KNbO3 (space group Pm-3m), +1.5% shear strain between [001] and [110] | GW (G₀W₀@PBE) | calculated band-gap energy: 2.47 eV
monoclinic AlGa2ScO6 (space group Cm, No. 8), at 3 GPa | RPBE | calculated band-gap energy: 3.01 eV
trigonal ordered CdS0.5Se0.5 (space group P3m1, No. 156), +2.25% biaxial strain in the (11-20) plane | GGA-PBE | calculated band-gap energy: 0.53 eV
Sc7AlN8 (space group R-3m) | GGA-PBE (remark: doubtful: the gap is so narrow that the bands may be crossed or inverted) | calculated band-gap energy: 0.06 eV
trigonal Hg4Zn2S3Te3 (space group P3m1, No. 156) | GGA-PBEsol | calculated band-gap energy: 0.00 eV
tetragonal TiO2 (space group P42/nmc, No. 137), on the lattice of HfO2 | HSE | calculated band-gap energy: 3.18 eV; vs experiment: unstrained TiO2 (phase not stated): band gap = 3.0 eV (bulk)
Rb2PtF6 (space group P-3m1), +0.75% shear strain between [11-20] and [1-100] | PBE0@PBE | calculated band-gap energy: 5.50 eV
trigonal ordered In0.75Ga0.25Se0.75S0.25 (space group P3m1, No. 156), +2.4% biaxial strain in the (0001) plane | GW (G₀W₀@PBEsol) | calculated band-gap energy: 0.28 eV
monoclinic AlIn2BN4 (space group Pm, No. 6) | PBE0@PBE | calculated band-gap energy: 2.41 eV
NaMgBO3 (space group C2/c) | GLLB-SC | calculated band-gap energy: 7.26 eV
monoclinic PdTiS4 (space group P2/m, No. 10) | HSEsol (remark: doubtful: the step to a band edge, which was taken from another method's bands, may not hold here) | calculated band-gap energy: 0.39 eV
monoclinic MoSeS (space group C2/m, No. 12), +2% biaxial strain in the (100) plane, other dimensions held | GFN1-xTB (tight binding) (remark: doubtful: it relaxed to a cell whose proportions differ from the given one's by over 8%) | calculated band-gap energy: 0.85 eV; vs experiment: MoSeS (P3m1): optical gap = 1.78 eV (film, 1 layer, 0 K, photoluminescence of the neutral exciton)
trigonal Zn3Cd2MgSe6 (space group P31m, No. 157), -1.2% uniaxial strain along [1-100] | PBE+U | calculated band-gap energy: 1.39 eV
K6AuCuO2 (space group P-6m2) | r2SCAN0 | calculated band-gap energy: 2.60 eV
Bi (space group I41/amd) | r2SCAN+D3(BJ) | calculated band-gap energy: 0.00 eV; vs experiment: Bi (phase not stated): band gap = 0.8 eV (monolayer, planar honeycomb bonded to SiC(0001), topologically nontrivial gap)
SrLaGaO4 (space group I4mm), +1.5% biaxial strain in the (110) plane | WC | calculated band-gap energy: 3.23 eV